| compound | symmetry | system | method | remark | workfunction [eV] | measured |
|---|---|---|---|---|---|---|
| TaW(100) surface | C2/m | thickness t = 6.4 Å | PBEsol | - | 4.11 | - |
| Na3WMo2O6(100) surface | C2/m | thickness t = 15.2 Å | PBE | - | 3.11 | - |
| rhombohedral graphite (carbon) | - | 2D slab, 5-layer | LDA | doubtful | 4.52 | C (P63/mmc): work function = 4.8 eV (film, 7 layers, Kelvin probe force microscopy in ultra-high vacuum) |
| PtPdSi2 | Pmn21 | (100) surface, 7.1 Å film | PBE | - | 4.77 | - |
| TiTaCo2Si2(100) surface | Pmn21 | thickness t = 5.5 Å | PBEsol | - | 4.63 | - |
| ZrTiSi2 | - | (100)-oriented film, thickness: approx. 7 Å, indexing: ordered cell, substitution: Ta for outermost Ti | HSEsol | doubtful: this k-mesh is coarse for a metal | 3.84 | - |
| aluminium (Al) | Fm-3m | (001) slab, thickness t = 4.0 Å | PBE | - | 4.44 | work function = 4.41 eV (fcc, (001) face) |
| MoReS2Se2 | Cm | 2D slab, number of layers: 1 | PBE+rVV10L | doubtful | 4.12 | - |
| copper(II) oxide (CuO) | P42/mmc | (101) slab, thickness t = 5.1 Å | PBE | - | 5.61 | CuO (C2/c): work function = 5.34 eV (photoelectric threshold of semiconductor, surface possibly not fully clean) |
| half-Heusler MnCoSb | F-43m | (110) surface, 8.2 Å film | PBE | - | 4.52 | - |
| titanium(III) oxybromide (TiOBr) | - | 2D slab | PBEsol | - | 4.83 | - |
| Ti2SiSn(100) surface | Pmn21 | thickness t = 3.8 Å | PBE | - | 4.37 | - |
| rutile-type tungsten(IV) oxide(100) surface | - | thickness t = 7.5 Å | WC | - | 6.04 | WO2 (P21/c): work function = 4.95 eV |
| tellurium (Te) | - | (0001)-oriented film, with a thickness of about 14 Å | HSE06 | - | 4.89 | - |
| PtNi3 | C2/c | (001) surface, 3.7 Å film | LDA | - | 5.32 | - |
| B1 indium(III) nitride(001) surface | - | thickness t = 9.3 Å | PBEsol | - | 4.32 | - |